Benchmark for γ2-Cr5Al8

Volume: measured: 14.25 Å³/atom (diffraction) | calculated: r2SCAN 14.91 Å³/atom
Density: measured: 4.261 g/cm³ (X-ray); 4.22 g/cm³ (γ, quenched from 1215 C, measured density) | calculated: r2SCAN 4.08 g/cm³
Lattice constant c: measured: 7.9 Å (D8_10 (Cr5Al8 type), hexagonal setting) | calculated: PBEsol 7.673 Å
Formation energy: measured: -197 kJ/mol, or -0.157 eV/atom (formation enthalpy, γ2) | calculated: MACE-MPA-0 (machine-learned potential) -0.056 eV/atom; r2SCAN -0.053 eV/atom; PET-OMat-S (machine-learned potential) -0.033 eV/atom
Lattice constant a: measured: 12.72 Å (D8_10 type); 12.7 Å (D8_10 (Cr5Al8 type), hexagonal setting) | calculated: PBEsol 12.75 Å